MoW2O9 (Cmmm, No. 65), uniaxially strained by -0.75% along [001] | GGA-PBEsol (remark: doubtful: the gap is so narrow that the bands may be inverted) | hole mass (harmonic mean over directions) 1.839 m_e
MnHfSr2O6 (I4/m, No. 87) | r²SCAN (remark: doubtful: it includes the strain energy of another functional's geometry) | energy relative to the P4/mmm structure -60.24 meV/atom
TaVCSi (R3m, No. 160), uniaxially strained by +2% along [0001] | LAK | density of states within about 0.2 eV of the Fermi level 0.882 states/eV per atom | mean Fermi velocity 3.466 10⁵ m/s
Ba2InTaO6 (barium indium tantalate) (P4/mmm, No. 123), (110) biaxial strain, ε = -1% | GGA-PBE (remark: doubtful) | electron effective mass 0.45 electron masses
hexagonal yttrium oxysulfide, (11-20) biaxial strain, ε = +1% | DFT-LDA | hole mass (harmonic mean over directions) 0.913 m_e
SnO (tin monoxide) (Cmce, No. 64) | rev-vdW-DF2 | formation energy -1.33 eV per atom; vs observed: SnO (P4/nmm): formation enthalpy -68.4 kcal/mol (single crystal, 298 K)
CaB6 (calcium hexaboride) (Pm-3m, No. 221) | r²SCAN | density 2.457 g/cm³ | mean distance to the nearest neighbour 1.867 Å | lattice constant a 4.139 Å | mean distance from the Ca site to its 24 nearest neighbours 3.044 Å; vs observed: density 2.43 g/cm³ (288 K), a = 4.152 Å (CaB6 type, 300 K, X-ray diffraction)
cubic CsO4Cl (F-43m), +1% uniaxial strain along [110] | DFT-LDA | electron effective mass 0.58 electron masses
CuRu2 (P4/mmm, No. 123) | GGA-PBE | density of states within about 0.2 eV of the Fermi level 1.526 states/eV per atom | mean Fermi velocity 3.730 10⁵ m/s
Ni2GeSi (Pmm2), +3% uniaxial strain along [100] | GGA-PBEsol | volume 12.1 Å³ per atom
Sr3HfTi2O9 (P4/mmm), +2% biaxial strain in the (001) plane, other dimensions held | HSEsol | calculated band gap 3.03 eV
MgCd2SeTe2 (P3m1, No. 156), (0001) biaxial strain, ε = +1% | PBE0@PBE | calculated smallest direct gap 1.861 eV
AgIr8La3 (R3m, No. 160), (0001) biaxial strain, ε = -0.75% | GGA-PBEsol | strain normal to the (0001) plane 0.606 %
SnGe3 (P6_3mc, No. 186), (0001) biaxial strain, ε = -1% | GFN1-xTB (tight binding) | lowest optical phonon at the zone centre (negative if imaginary) 22.96 cm⁻¹
TaSbS5 (I4mm) | GGA-PBE | volume 37.5 Å³ per atom
NbTaAsP (Cm, No. 8), uniaxial [010] strain of +2.4%, laterally clamped | SevenNet-l3i5 (machine-learned potential) | energy relative to the unstrained cell 8.793 meV/atom | uniaxial stress, positive in tension 6.787 GPa
Sn2PbSrO6 (Pmn2_1, No. 31) | GGA-PBE | hole mass (harmonic mean over directions) 1.620 m_e
Cu2Cd5 (P63/mmc) | GGA-PBE | volume 19.1 Å³ per atom
Al2Ni (P-3m1, No. 164), uniaxially strained by -2.4% along [0001] | PW91 (remark: doubtful) | mean Fermi velocity 5.956 10⁵ m/s
tetrataenite (FeNi), (001) plane strained biaxially by -4.5%, remaining dimensions unchanged | GGA-PBE | density of states within about 0.2 eV of the Fermi level 0.700 states/eV per atom | mean Fermi velocity 4.086 10⁵ m/s | spin polarisation near the Fermi level -3.87 % | largest spin moment on one atom 2.294 μB; vs observed: unstrained Fe0.5Ni0.5 (alloy, Fm-3m): ordered moment 2.6 μB (for Fe, neutron diffraction and magnetometry)
rhombohedral barium titanate | GGA-PBE | volume 13.5 Å³ per atom; vs observed: volume 12.85 Å³/atom (diffraction)
NaAgO2 (C2/m) | GGA-PBEsol (remark: without LO-TO splitting) | highest zone-center phonon 579 cm⁻¹
AlCu (P-6m2) | EAM (force field) | volume 12.8 Å³ per atom; vs observed: AlCu (C2/m): volume 14.03 Å³/atom (diffraction)
TiZrCa2O6 (Amm2, No. 38) | rSCAN (remark: doubtful) | hole mass (harmonic mean over directions) 1.624 m_e